We ran rev-vdW-DF2 on the (010) surface of CaRhBi [Pnma] (9.3 Å film) and found that its E_vac − EF is 3.65 eV. We ran HSE06+D3 on a freestanding sheet of BiSeBr [P3m1, #156] (1 layer) (remark: doubtful) and found that its ionization potential (IP) is 6.68 eV. We ran PET-OMat-S (machine-learned potential) on ScGa2N3 [Cmc2_1, #36] and found that its V/N is 12.6 Å3/atom. When Mg3NbCo8 [P3m1] is calculated with r2SCAN, the average DOS within approximately ±0.4 eV of the Fermi level is 0.848 states/eV per atom, the spin polarisation of the electronic states near the Fermi level is -49.19 % and the maximum local spin moment is 1.849 μB. When ZrNbNiSi2(001) [C2/m, #12] (8.2 Å film) is calculated with r2SCAN-L (remark: doubtful: it includes the strain energy of another functional's geometry), the surface energy per unit area is 1.94 J/m². When the point defect Cd_Au in BaAuSn3 [I4mm, #107] (1 in 5) is calculated with r2SCAN, the average DOS within approximately ±0.4 eV of the Fermi level is 0.302 states/eV per atom. We ran PBEsol+DMFT on the point defect Zn_Co in FeCo2Ga [Fm-3m, #225] (25% Zn) and found that its largest long-lived d-shell local moment in the paramagnetic state is 2.369 μB and its maximum equal-time d-shell moment is 2.611 μB. We ran r2SCAN on Mg2Pb5Se7 [P-1] and found that its lattice constant a is 4.198 Å, its lattice parameter b is 7.353 Å and its c-axis length is 12.84 Å. We ran HSE06 on ReO3(10-10) [P6/mmm, #191] (6.2 Å film) and found that its theoretical energy gap is 0.00 eV. When bulk ReO3 (Pm-3m) is measured, the band gap is 0 eV (metallic, no gap). We ran HSE06 on BaSO4(001) [Pnma, #62] (7.1 Å film) and found that its CBM depth below vacuum is 1.08 eV. When D024 ZrPt3 [P63/mmc] is calculated with PBEsol, the V/N is 16.0 Å3/atom. When ZrPt3 (Pm-3m) is measured, the volume is 15.88 Å³/atom (diffraction). When LiNbO3-type ZnSnO3 [R3c] is calculated with PBEsol (remark: doubtful), the static dielectric constant ε0 is 16.1. We ran PBEsol on Mg2ScPd2 [P-3m1, #164] and found that its elastic tensor component C33 is 126.6 GPa, its elastic tensor component C44 is 33.08 GPa, its Poisson's ratio (Voigt–Reuss–Hill average) is 0.329, its longitudinal wave velocity of the polycrystalline aggregate is 4.857 km/s, its transverse sound velocity vt of the polycrystalline aggregate is 2.450 km/s and its elastic-constant Debye temperature TD is 305.7 K. When the point defect Ta_Zr in Zr4NbGa3 [I4/mcm, #140] (12.5% Ta) is calculated with HISS, the average DOS within approximately ±0.4 eV of the Fermi level is 0.669 states/eV per atom. We ran r2SCAN on the point defect Mn_V in corundum-type V2O3 (1 in 16) and found that its lattice constant a is 4.986 Å, its c-axis length is 13.96 Å, its average bond length at the dopant site (6 nearest neighbors) is 2.108 Å and its change in average atomic volume is 0.125 %. When La2ZnVO6(11-20) [R-3, #148] (5.6 Å film) is calculated with PBEsol+SOC, the CBM depth below vacuum is 2.94 eV. We ran LDA on Cd substituting for Al in In3Al2P5 [C2/m] (1 in 6) and found that its average DOS within approximately ±0.4 eV of the Fermi level is 0.463 states/eV per atom. When the point defect Nb_V in Hf2TiV2S10 [P-3m1, #164] (1 in 6) is calculated with PBEsol+DMFT, the largest long-lived d-shell local moment in the paramagnetic state is 1.147 μB and the maximum equal-time d-shell moment is 2.023 μB. We ran HISS on InCu5Ga2 [I4/mmm, #139] and found that its average DOS within approximately ±0.4 eV of the Fermi level is 0.173 states/eV per atom. When La3IrO7 [Cmcm, #63] is calculated with BLYP (remark: doubtful: it includes the strain energy of another functional's geometry), the heat of formation is -2.86 eV/atom. When CoNi2Cu(100) [I4/mmm, #139] (5.2 Å film) is calculated with mTASK, the average DOS within approximately ±0.2 eV of the Fermi level is 0.794 states/eV per atom, the spin polarisation of the electronic states near the Fermi level is -64.85 % and the maximum local spin moment is 2.224 μB. We ran HSE06 on La substituting for Sc (site 1 of 3) in Sc3MnS6 [R3] (1 in 9) and found that its energy of substitution is -0.39 eV. When a neutral N interstitial in Mg6Pd5Sn [C2/m] (24-atom cell) is calculated with r2SCAN, the average DOS within approximately ±0.4 eV of the Fermi level is 0.299 states/eV per atom. When Cu2SiO3 [Cmc2_1, #36] is calculated with LDA (remark: doubtful: it includes the strain energy of another functional's geometry), the heat of formation is -1.69 eV/atom. When Y4CNO2 [I4/mmm, #139] is calculated with LDA, the average DOS within approximately ±0.4 eV of the Fermi level is 0.206 states/eV per atom. We ran PBEsol+DMFT on the point defect Ag_Li in Li3LaNb4O12 [Im-3, #204] (1 in 6) and found that its largest long-lived d-shell local moment in the paramagnetic state is 0.127 μB and its maximum equal-time d-shell moment is 1.418 μB. We ran PBEsol on LaRuAsO [P4/nmm, #129] and found that its V/N is 17.6 Å3/atom. We ran PBEsol on the neutral point defect Al_In in In4GaAl3Sb8 [Fmm2, #42] (32-atom cell, from the pure elements) (remark: doubtful: it relaxed to a cell whose proportions differ from the given one's by over 8%) and found that its E_f is -0.07 eV. We ran PET-MAD-S 1.6 (machine-learned potential) on Cs4BeP2 [R-3m, #166] and found that its bulk modulus is 15 GPa. We ran PET-OMat-S (machine-learned potential) on InAlPSb(11-20) [R3m, #160] (6.3 Å film) and found that its surface energy per unit area is 0.35 J/m². When CaZnO2(001) [Pnma, #62] (10.7 Å film) is calculated with HSE06, the ionization potential (IP) is 6.95 eV. We ran r2SCAN on a neutral Mg-on-Rh antisite in Mg4RhPd2Au [R-3m] (32-atom cell, from the pure elements) (remark: doubtful) and found that its E_f is 1.08 eV.